{"formula": "HfSc2Pt2Ag3", "sg": "Amm2", "case": "at 10 GPa", "xc": "GGA-PBEsol", "volume per atom [Å^3/atom]": 17.1}
{"formula": "SnPbTe2", "sg": "P4/mmm", "xc": "r²SCAN", "volume per atom [Å^3/atom]": 33.7}
{"formula": "Al4CuRh2", "sg": "R-3m", "xc": "MACE-MPA-0 (machine-learned potential)", "volume per atom [Å^3/atom]": 14.7}
{"formula": "AlB4NP4", "sg": "R3m", "case": "at 5 GPa", "xc": "GGA-PBEsol", "volume per atom [Å^3/atom]": 11.2}
{"formula": "Pd3CoPtNi5", "sg": "Pm", "xc": "PET-OMat-S (machine-learned potential)", "volume per atom [Å^3/atom]": 12.8}
{"formula": "AlIn5Sb6", "sg": "P3m1", "xc": "GGA-PBEsol", "volume per atom [Å^3/atom]": 33.7}
{"formula": "TiBi2SrO6", "sg": "R3", "case": "at p = 3 GPa", "xc": "HSE06", "volume per atom [Å^3/atom]": 14.4}
{"formula": "VNb6", "sg": "C2/m", "xc": "GGA-PBEsol", "volume per atom [Å^3/atom]": 16.9}
{"formula": "BaSe", "sg": "P63/mmc", "xc": "HSE06", "volume per atom [Å^3/atom]": 36.0, "experiment": "BaSe (Fm-3m): volume = 35.94 Å³/atom (diffraction)"}
{"formula": "GaB5N3P3", "sg": "Cm", "xc": "GGA-PBEsol", "volume per atom [Å^3/atom]": 9.7}
{"formula": "AgRu9Fe2", "sg": "P4/mmm", "xc": "GGA-PBEsol", "volume per atom [Å^3/atom]": 13.1}
{"formula": "Ni2ZrCoSi4", "sg": "Pmm2", "xc": "GGA-PBEsol", "volume per atom [Å^3/atom]": 12.7}